DFT results

Task: estimate the r2SCAN+rVV10 result for monoclinic Fe(SCN)<sub>2</sub> [C2/m].
Answer: formation energy per atom 0.13 eV/atom

Experimentally, AlF3 (R-3c) has a formation enthalpy of -1504 kJ/mol (298 K).
Task: estimate the r2SCAN result for cubic AlF<sub>3</sub> [Pm-3m].
Answer: formation energy per atom -3.86 eV/atom

Q: What does r2SCAN+U give for NiSc3O6 [P-1]?
A: The mass density is 4.29 g/cm3 and the decomposition energy ΔE<sub>d</sub> (compound minus competing phases) is 42 meV atom⁻¹.

Q: What does r2SCAN give for orthorhombic Y<sub>2</sub>Zn<sub>2</sub>O<sub>5</sub> [Pnma]?
A: The mass density is 5.14 g/cm3, the decomposition energy ΔE<sub>d</sub> (compound minus competing phases) is 84 meV atom⁻¹ and the cohesion energy is 5.62 eV/atom.

Q: What does r2SCAN give for Ag2SiO3(O2) [P21]?
A: The maximum local magnetic moment is 0.50 μ_B, the net magnetization is 0.00 T and the energy gain of the FM state over the most stable alternative spin configuration is -15 meV per magnetic atom.

Task: estimate the r2SCAN result for orthorhombic RbSrI<sub>3</sub> [Cmcm].
Answer: mass density 3.99 g/cm3, decomposition energy ΔE<sub>d</sub> (compound minus competing phases) -7 meV atom⁻¹ and cohesion energy 3.15 eV/atom

Task: estimate the r2SCAN result for orthorhombic FePdSi [Pnma].
Answer: bulk elastic modulus 173 GPa

As measured, Fe3N (P6322) has an ordered moment of 2.2 μB (powder, for Fe, 4.2 K, time-of-flight neutron diffraction). As measured, Fe3N (ε, P6322) has a saturation magnetisation of 1.407 T (298 K).
Q: What does r2SCAN give for orthorhombic Fe<sub>3</sub>N [C222<sub>1</sub>]?
A: The maximum local magnetic moment is 2.55 μ_B, the net magnetization is 0.00 T, the spin polarization ratio at the Fermi energy (absolute value) is 0.00 % and the energy gain of the FM state over the most stable alternative spin configuration is -28 meV per magnetic atom.

Task: estimate the r2SCAN result for triclinic LaCu<sub>2</sub>InO<sub>5</sub> [P1].
Answer: maximum local magnetic moment 0.61 μ_B, net magnetization 0.00 T and energy gain of the FM state over the most stable alternative spin configuration -48 meV per magnetic atom

Q: What does r2SCAN give for NaV3O6 [P-6]?
A: The calculated energy band gap is 0.00 eV.

Q: What does r2SCAN+rVV10 give for triclinic La<sub>2</sub>TiWS<sub>6</sub> [P-1]?
A: The mass density is 5.39 g/cm3, the decomposition energy ΔE<sub>d</sub> (compound minus competing phases) is 108 meV atom⁻¹, the cohesion energy is 5.81 eV/atom and the Fermi-level density of states is 0.13 per eV per atom.

In experiments on ScAlO3 (Pnma), the density is 4.28 g/cm³ (perovskite).
Task: estimate the r2SCAN result for ScAlO<sub>3</sub> perovskite.
Answer: mass density 4.29 g/cm3, decomposition energy ΔE<sub>d</sub> (compound minus competing phases) 14 meV atom⁻¹ and cohesion energy 6.80 eV/atom

Q: What does G0W0@HSE06 give for Rb7Si2O7(NO3) [R3] (start: HSE06)?
A: The minimum direct energy gap E<sub>g</sub> from HSE06-based G₀W₀ is 4.10 eV and the smallest vertical gap relative to the band gap E<sub>g</sub>, both from HSE06-based G₀W₀ is 0.00 eV.

Q: What does r2SCAN give for Sr2TiSiO6 [P4/mmm]?
A: The mass density is 5.29 g/cm3, the decomposition energy ΔE<sub>d</sub> (compound minus competing phases) is 139 meV atom⁻¹ and the cohesion energy is 6.22 eV/atom.

Task: estimate the r2SCAN result for Be4NiO3 [P-4m2].
Answer: shear modulus μ 132 GPa and Young's modulus E 327 GPa

In experiments on HfN (Fm-3m), the density is 13.8 g/cm³. In experiments on HfN (NaCl type, Fm-3m), the cohesive energy is 8.03 eV per atom.
Task: estimate the r2SCAN result for HfN [P63/mmc] (no spin).
Answer: mass density 13.75 g/cm3, cohesion energy 7.49 eV/atom and Fermi-level density of states 0.10 per eV per atom